Calculated properties

As measured, unstrained CdTe (F-43m) has a volume of 34.01 Å³/atom (diffraction). According to WC, wurtzite CdTe (No. 186) ((0001) biaxial strain, ε = -0.8%) has a volume of 34.1 Å3/atom.
According to PET-OMAD-S (machine-learned potential), ordered Sn0.5Si0.25Ge0.25O2 (No. 47) ((001) biaxial strain, ε = +2%) has a volume of 10.8 Å3/atom.